La3BeInS7 in P63
functional: r²SCAN
largest longitudinal e: 1.34 C/m²
largest longitudinal d: 23.5 pC/N
largest shear d: 24.3 pC/N
size of hydrostatic d: 10.4 pC/N
largest longitudinal g: 111 mV m/N
largest thickness coupling k2: 11.3 %

AgScSnS<sub>4</sub> in Imma, hole transport
functional: r2SCAN+SOC
remark: The undoped crystal's own electrons and holes change the coefficient by 10 μV/K or more up to 10¹⁹ per cm³ at 600 K and up to 10²⁰ at 900 K, and the second set's often at heavier doping and lower temperature too. Those values, of which some even have their sign reversed, hang on the gap, and on giving electrons and holes the same relaxation time. r2SCAN usually makes a gap too narrow. HSE06 gives these bands a gap of 0.92 eV
highest power factor over relaxation time (300 K): 14 ×10¹⁰ W/(m K² s)
highest power factor over relaxation time (600 K): 36 ×10¹⁰ W/(m K² s)
highest power factor over relaxation time (900 K): 51 ×10¹⁰ W/(m K² s)

Ba<sub>2</sub>MgS<sub>3</sub> in Pnma, n-type carriers
functional: r2SCAN+SOC
Seebeck coefficient at 600 K (doping 1e+18 per cm³): -495 μV/K
Seebeck coefficient at 600 K (doping 1e+19 per cm³): -299 μV/K
Seebeck coefficient at 600 K (doping 1e+20 per cm³): -125 μV/K

ordered InAs<sub>0.875</sub>P<sub>0.125</sub> in F-43m
functional: HSE06+SOC
undoped carriers of each sign (300 K): 1.6e+14 per cm³
undoped carriers of each sign (600 K): 5.1e+16 per cm³
undoped carriers of each sign (900 K): 4.8e+17 per cm³

InSbS in C2/m
functional: r2SCAN+SOC
remark: The undoped crystal's own electrons and holes change the coefficient by 10 μV/K or more up to 10¹⁸ per cm³ at 900 K, and the second set's often at heavier doping and lower temperature too. Those values hang on the gap, and on giving electrons and holes the same relaxation time. r2SCAN usually makes a gap too narrow. HSE06 gives these bands a gap of 1.34 eV
undoped Seebeck coefficient (600 K): -482 μV/K
undoped Seebeck coefficient (900 K): -328 μV/K

Fe<sub>2</sub>Si in P-3m1
functional: r²SCAN
rms displacement along one axis at 298 K (Fe): 0.054 Å
rms displacement along one axis at 298 K (Si): 0.061 Å

Ba<sub>3</sub>CoTa<sub>2</sub>O<sub>9</sub> in P-3m1
functional: r2SCAN+U and HSE06
highest polar longitudinal frequency: 813 cm-1

BaCo<sub>3</sub>(P<sub>2</sub>O<sub>7</sub>)<sub>2</sub> in P2<sub>1</sub>/c, T = 600 K
functional: r2SCAN+U
frequency below which heat is carried (50%): 55 cm-1
frequency below which heat is carried (90%): 221 cm-1

Ag2S in P21212
functional: r2SCAN+rVV10
volume: 20.1 Å³ per atom
measured: Ag2S (P21/c): volume = 17.97 Å³/atom (diffraction)

SbAsSe3 in Pnma
functional: r2SCAN+rVV10
remark: without LO-TO splitting
highest zone-center phonon: 241 cm⁻¹

BaGe<sub>2</sub>P<sub>2</sub> in P4<sub>2</sub>mc
functional: r²SCAN
electronic permittivity: 10.9
ionic permittivity: 7.55
refractive index: 3.29
birefringence: 0.137
reflectance below the gap: 0.285
electronic polarisability: 22.9 Å³ per formula unit

BaCu<sub>2</sub>Se<sub>2</sub> in I4/mmm, hole transport
functional: HSE06+SOC
Seebeck coefficient at 600 K (doping 1e+18 per cm³): 577 μV/K
Seebeck coefficient at 600 K (doping 1e+19 per cm³): 382 μV/K
Seebeck coefficient at 600 K (doping 1e+20 per cm³): 214 μV/K
Seebeck coefficient at 600 K (doping 1e+21 per cm³): 124 μV/K

NaSbF<sub>4</sub> in P2<sub>1</sub>/c
functional: r2SCAN+rVV10 and r2SCAN
strongest infrared line: 289 cm-1
strongest infrared line's intensity: 228 km/mol
total infrared intensity: 1596 km/mol
highest polar longitudinal frequency: 577 cm-1

AgBF<sub>4</sub> in Pnma, n-type carriers
functional: HSE06+SOC
Seebeck coefficient at 900 K (doping 1e+18 per cm³): -575 μV/K
Seebeck coefficient at 900 K (doping 1e+19 per cm³): -378 μV/K
Seebeck coefficient at 900 K (doping 1e+20 per cm³): -190 μV/K

PbFCl-type PbIF
functional: r2SCAN+rVV10
nearest neighbours (Pb–F): 2.55 Å
nearest neighbours (Pb–I): 3.36 Å

Pr<sub>3</sub>Si<sub>2</sub>S<sub>8</sub>I in C2/c
functional: r²SCAN
electron Frohlich coupling: 2.34
electron polaron binding: 66 meV
electron polaron mass: 1.8 m_e
hole Frohlich coupling: 2.32
hole polaron binding: 65 meV
hole polaron mass: 1.7 m_e